Calculated properties

According to r²SCAN+U, Sr2CoNbO6 in Fm-3m has a bulk elastic modulus of 188 GPa.
At the r²SCAN level, TlSbO3 in No. 163 shows a V/N of 18 A^3/atom. In experiments on TlSbO3 (P6322), the volume is 17.40 Å³/atom (diffraction).
According to r²SCAN, TlC2O2 in No. 12 has an electronic dielectric constant of 4.15.
According to r²SCAN+rVV10, CaInSnH in No. 156 has an electron density-of-states effective mass of 0.95 m0, a smallest principal value of the conduction-band effective mass tensor of 0.17 m0, a largest principal value of the conduction-band effective mass tensor of 0.52 m0, a CB to CB+1 separation ΔE at the CBM k-point of 1.01 eV, a valence-band DOS effective mass of 0.31 m0 and a hole effective mass in the lightest direction of 0.12 m0.